Simulation summary

formula, symmetry, system, functional, remark, result, experiment
PdZnAl4, I422, -, PBE, -, lowest zone-center optical phonon frequency (negative if imaginary) 110.2 cm-1, -
Ga2AlSb3, I-4m2, "(100) surface, 4.4 Å film", HSE06@PBE, -, theoretical band gap Eg 1.59 eV, -
ordered CdS0.25Se0.75, Pmm2, -, LDA, -, formation energy from the elements -0.57 eV/atom, -
SrZrTe6, Amm2, -, vdW-DF-C09, -, formation energy from the elements -0.74 eV/atom, -
MgB2TiO6, R-3, -, PBEsol, -, compression modulus 153 GPa, -
ordered Hf0.75Zr0.25O2, Amm2, "Vac_O⁰ center (site 5 of 6), 24-atom cell", WC, -, theoretical maximum gap around the Fermi energy 2.766 eV; theoretical energy separation between the highest filled and lowest empty states 1.203 eV, -
VReSi4, C2/m, "(100) surface, 11.5 Å film", PBEsol, -, average nearest-neighbor distance 2.509 Å; separation of the film's two opposite outermost atomic planes 10.16 Å; shortest interatomic distance 2.489 Å, -
KLi4NbO5, P-1, -, PBEsol, -, theoretical maximum gap around the Fermi energy 4.028 eV; theoretical energy separation between the highest filled and lowest empty states 4.028 eV, -
ordered Sn0.125Ge0.875, Amm2, "As_Ge center (site 2 of 5), 3.57% As", PBE, doubtful, density of states within about 0.4 eV of the Fermi energy 0.121 states/eV per atom, -
Hf3S5Se, R3, -, PET-OMat-S+D3(BJ) (machine-learned potential), -, cell volume per atom 22.1 Å^3/atom, -
Cs2PbGeCl6, Fm-3m, -, SevenNet-0+D3(BJ) (machine-learned potential), -, Debye temperature from elastic constants 166.2 K, -
BTaO4, I41/amd, "(110) surface, 6.6 Å film", PBEsol, -, surface energy σ 1.72 J m⁻², -
AlSb, R-3m, "free-standing 2D crystal, 1 layer", PBE+D3(BJ), -, cleavage energy 0.66 J m⁻², -
BN, -, free-standing 2D crystal, PBEsol, -, electron affinity (EA) 1.40 eV, -
ordered WS1.5Se0.5, P-6m2, "Cl_Se center, 25% Cl", LDA, -, theoretical energy separation between the highest filled and lowest empty states 0.000 eV, -
ordered Hf0.75Zr0.25Se2, P2/m, -, HSE06, -, theoretical direct band gap 1.026 eV, -
MgHfN2, I-42d, -, PET-OMAD-S (machine-learned potential), -, formation energy from the elements -1.38 eV/atom, -
LaBiI6, -, "Vac_Bi⁰ center in a sheet, 32-atom cell", PBE, -, valence band maximum below the vacuum level 6.20 eV, -
K2NaAlF6, Fm-3m, -, r²SCAN, -, lattice constant a 8.070 Å, a = 8.122 Å (cubic elpasolite)
H4NBr, P-43m, -, PBE+D3, -, cell volume per atom 10.4 Å^3/atom, volume = 10.67 Å³/atom (diffraction)
ZrNb3C4, R-3m, "W_Zr center, 1 in 4", PBEsol, -, density of states within about 0.4 eV of the Fermi energy 0.351 states/eV per atom, -
bismuthinite (Bi2S3), Pnma, "sheet, 2 layers", LDA, -, electron affinity (EA) 4.75 eV, -
ScInO3, R-3, -, r²SCAN+rVV10, -, hole eff. mass (directional harmonic avg.) 1.838 m0, -
bcc Fe, Im-3m, "(111) surface, 5.6 Å film", PBEsol, -, density of states within about 0.2 eV of the Fermi energy 1.532 states/eV per atom; spin polarization P close to the Fermi level 3.21 %; maximum local spin moment 2.708 Bohr magnetons, -
Cs2Ge2ICl2Br3, P1, -, PET-OMat-S+D3(BJ) (machine-learned potential), -, formation energy from the elements -1.42 eV/atom, -
In4Ga2P3As3, Cm, "neutral Ga-on-In antisite (site 4 of 4), 36-atom cell, from the pure elements", r²SCAN+D4, doubtful: it includes the strain energy of another functional's geometry, ΔEf -0.20 eV, -
Ga2AlAs2Sb, P3m1, "(11-20) surface, 10.4 Å film", rSCAN, doubtful: it includes the strain energy of another functional's geometry, surface energy σ 0.62 J m⁻², -
B33 ZrNi, -, -, PW91, -, formation energy from the elements -0.48 eV/atom, "formation enthalpy = -97.1 kJ/mol (powder, calorimetry)"
FePtAs, P-62m, -, WC, -, density of states within about 0.4 eV of the Fermi energy 1.010 states/eV per atom; spin polarization P close to the Fermi level -58.94 %; maximum local spin moment 2.652 Bohr magnetons, -
MgZnSn2O6, R3, -, r²SCAN+D3(BJ), -, formation energy from the elements -2.09 eV/atom, -
wurtzite CdS, P63mc, "(11-20) surface, 8.3 Å film", PBE0@PBE, -, theoretical band gap Eg 3.53 eV, "bulk CdS (greenockite, P63mc): band gap = 2.4 eV"
rock salt TaC, -, "(110) surface, 11.0 Å film", LDA, doubtful: it includes the strain energy of another functional's geometry, surface energy σ 3.93 J m⁻², TaC (phase not stated): mean surface energy = 1.29 J/m² (1373 K)